First-principles data

| formula | space group | method | result | expt. |
|---|---|---|---|---|
| Rb3Sb2Br9 | P-3m1 | DFT (PBEsol) | length of lattice vector a 7.764 Å; unit-cell parameter c 9.599 Å | a = 7.939, c = 9.718 Å (diffraction) |
| cesium manganese bromide | P6$_{3}$/mmc | vdW-DF3-opt2 | polycrystalline shear modulus G 8.94 GPa; polycrystalline Young's modulus E 23.2 GPa; isotropic Poisson ratio ν 0.296; elastic stiffness constant C$_{11}$ 34.7 GPa; elastic stiffness constant C$_{12}$ 12.2 GPa; elastic stiffness constant C$_{13}$ 8.2 GPa | - |